First-principles data

hexagonal GaBNP [No. 187], at 1 GPa / PBE+D3(BJ) / lattice constant a 3.196 Å / lattice constant c 6.721 Å / density 3.506 g/cm³ / mean distance to the nearest neighbour 1.845 Å / mean distance from the Ga site to its 3 nearest neighbours 1.845 Å
trigonal GaAlN<sub>2</sub> [No. 156] / HSE06@PBE / theoretical band gap 3.8 eV
trigonal Mg<sub>6</sub>S<sub>4</sub>SeTe [No. 156] / PET-OMat-S (machine-learned potential) (remark: without LO-TO splitting) / highest zone-center phonon frequency 383 cm-1
orthorhombic LiInOTe [No. 25], +0.8% biaxial strain in the (001) plane / GGA-PBE / density of states within about 0.2 eV of the Fermi level 0.225 states/eV per atom / mean Fermi velocity 4.433 10⁵ m/s
NaMo6Se8 [R-3], +1% biaxial strain in the (10-10) plane / vdW-DF-cx / density of states within about 0.4 eV of the Fermi level 0.536 states/eV per atom
monoclinic ScAlN<sub>2</sub> [No. 12], +1.6% biaxial strain in the (010) plane, other dimensions held / GGA-PBE / mean electron effective mass 0.37 m_e
rutile germanium dioxide / GGA-PBEsol / theoretical band gap 1.2 eV; vs observed: band gap = 4.6 eV (rutile, single crystal, spectroscopic ellipsometry)
monoclinic Ir<sub>5</sub>CoSi<sub>2</sub>Ge [No. 6] / r²SCAN / net magnetic moment 0.2 μB/atom